{"compound": "CdYCu4", "space_group": "F-43m", "method": "LDA", "formation energy per atom [eV per atom]": -0.27}
{"compound": "Zr3Au3Zn3Al2Ga", "space_group": "P-1", "system": "on the lattice of Ti3Au3Zn3Al2Ga", "method": "GGA-PBEsol", "D(E) averaged from about 0.4 eV below to about 0.4 eV above EF [states/eV per atom]": 0.444}
{"compound": "MnP-type molybdenum monoarsenide", "system": "uniaxial [010] strain of -0.75%", "method": "r2SCAN+rVV10", "average volume per atom [Å^3/atom]": 16.1}
{"compound": "Pt5PbP", "space_group": "P4/mmm", "system": "+1.2% equibiaxial strain in (110)", "method": "GGA-PBEsol", "D(E) averaged from about 0.2 eV below to about 0.2 eV above EF [states/eV per atom]": 0.365, "E(ε) − E(0) [meV atom⁻¹]": 5.388, "average in-plane stress (tensile positive) [GPa]": 4.344}
{"compound": "ZrFeGa", "space_group": "P-62m", "method": "GGA-PBEsol", "average volume per atom [Å^3/atom]": 15.0}
{"compound": "Li4HF3", "space_group": "Pm-3m", "system": "uniaxial [111] strain of -0.75%", "method": "PET-MAD-S 1.6+D3(BJ) (machine-learned potential)", "E(ε) − E(0) [meV atom⁻¹]": 0.186, "tension-positive uniaxial stress [GPa]": -1.049}
{"compound": "Ag2CuIn4", "space_group": "C2/m", "system": "at 3 GPa", "method": "GGA-PBEsol", "D(E) averaged from about 0.2 eV below to about 0.2 eV above EF [states/eV per atom]": 0.349}
{"compound": "CuNbSe3", "space_group": "C2/m", "method": "GGA-PBEsol", "average volume per atom [Å^3/atom]": 22.2}
{"compound": "rock-salt scandium mononitride", "system": "-0.5% equibiaxial strain in (001)", "measured": "unstrained ScN (Fm-3m): volume = 11.46 Å³/atom (diffraction)", "method": "MACE-MPA-0 (machine-learned potential)", "average volume per atom [Å^3/atom]": 11.4}
{"compound": "Cr2Se3", "space_group": "P-31c", "measured": "Cr2Se3 (R-3): ordered moment = 2.6 μB (for Cr, 6.5 K, quoted from the magnetic structure study of Adachi et al.)", "method": "vdW-DF2", "D(E) averaged from about 0.4 eV below to about 0.4 eV above EF [states/eV per atom]": 0.282, "spin polarization P close to the Fermi level [%]": 78.82, "largest local spin magnetic moment μ_spin [μ_B]": 2.998}
{"compound": "lanthanum tantalate", "space_group": "Pbca", "system": "+1.2% equibiaxial strain in (001)", "measured": "LaTaO4 (Pbca): a = 7.464, b = 7.829, c = 11.218 Å (diffraction, on the paper's own axes)", "method": "HSE", "length of lattice vector a [Å]": 7.619, "unit-cell edge length b [Å]": 7.992, "lattice parameter c [Å]": 11.02, "ρ_calc [g cm⁻³]": 7.598, "⟨dNN⟩ [Å]": 2.028, "shortest Ta–neighbor distance in the first coordination shell [Å]": 1.916}
{"compound": "Ba2WO5", "space_group": "Pnma", "system": "+2.25% [001]/[100] shear strain", "measured": "unstrained Ba2WO5 (Pnma): band gap = 3.9 eV (powder, UV-vis diffuse reflectance)", "method": "HSE", "theoretical Eg^dir [eV]": 4.343, "E(ε) − E(0) [meV atom⁻¹]": 1.180, "shear stress [GPa]": 1.095}
{"compound": "PdCoAu6", "space_group": "I4/mmm", "method": "PET-OMat-S (machine-learned potential)", "lowest ω_opt(Γ) (< 0 if imaginary) [cm^-1]": 56.83}
{"compound": "TaNb10", "space_group": "C2/m", "method": "PET-OMat-S (machine-learned potential)", "lowest ω_opt(Γ) (< 0 if imaginary) [cm^-1]": 69.68}
{"compound": "fluorine", "space_group": "I4/m", "system": "under 8 GPa", "method": "vdW-DF-cx", "harmonic average of the effective mass of holes over crystal directions [m₀]": 3.661}
{"compound": "Ru3PdGa4", "space_group": "R-3m", "method": "GGA-PBEsol", "D(E) averaged from about 0.2 eV below to about 0.2 eV above EF [states/eV per atom]": 0.329}